Computed values

Si (C2/m, No. 12); r2SCAN (remark: without LO-TO splitting); top zone-centre optical mode: 543 cm^-1 [measured: Si (diamond cubic, Fd-3m): highest zone-centre phonon = 520 cm⁻¹ (single crystal, micro-Raman)]
SiTe2 (Ibam, No. 72), -0.75% biaxial strain parallel to (001); LDA (remark: without LO-TO splitting); top zone-centre optical mode: 397 cm^-1
CrAl2Ga2 (Fmmm); vdW-DF3-opt1; modulus of rigidity (Hill average): 70.46 GPa; VRH-averaged elastic modulus E: 169.8 GPa; maximum zone-centre vibrational frequency of the computational cell: 428.9 cm^-1; Poisson's ratio (Hill): 0.204; polycrystalline P-wave velocity: 6.413 km/s; S-wave velocity of the polycrystalline material: 3.908 km/s
Au-Al compound Au2Al3 (P-3m1, No. 164); r2SCAN+D3(BJ); cell volume per atom: 17.4 Å^3/atom
Tl2SeI4 (I4/mmm); PET-OMAD-S (machine-learned potential); lowest zone-center optical phonon frequency (negative if imaginary): 18.99 cm^-1
strontium bismuth molybdenum hydride (Sr4BiMoH4) (Cmmm, No. 65); MACE-MPA-0 (machine-learned potential); formation energy from the elements: -0.18 eV per atom
GaGeO3 (P-31m, No. 162), under uniaxial strain of -3.6% in the [11-20] direction, other dimensions fixed; r2SCAN; E(ε) − E(0): 15.26 meV atom⁻¹; axial stress under uniaxial loading (tensile positive): -11.15 GPa
L12 AgCu3 (Pm-3m, No. 221); r2SCAN (remark: doubtful); density of states within about 0.2 eV of the Fermi energy: 0.326 states/eV per atom; ⟨v_F⟩: 9.343 10⁵ m/s
ordered GaP0.5Sb0.5 (P-4m2, No. 115); HSE06; theoretical band gap E_g: 0.86 eV
calcium indium lead chloride (CaIn2PbCl6) (R3, No. 146); PET-MAD-S 1.6 (machine-learned potential); lowest zone-center optical phonon frequency (negative if imaginary): 29.90 cm^-1
strontium calcium oxide (Sr2CaO3) (P-3m1, No. 164); PBEsol; cell volume per atom: 15.8 Å^3/atom
tungsten molybdenum silicide (W2MoSi6) (Fmmm, No. 69); r2SCAN; density of states within about 0.2 eV of the Fermi energy: 0.067 states/eV per atom
chalcopyrite MgSiAs2, strained +1.8% in shear between [001] and [100]; PBEsol; lowest zone-center optical phonon frequency (negative if imaginary): 71.30 cm^-1
LiHgBiF6 (P3), -0.5% uniaxial strain along [0001]; r2SCAN (remark: without LO-TO splitting); top zone-centre optical mode: 415 cm^-1
NaLi3ZrSe4 (P-43m); WC; formation energy from the elements: -1.23 eV per atom
Na2YBiO4 (P2/m), at 7.5 GPa; HSE06; theoretical minimum direct band gap: 3.525 eV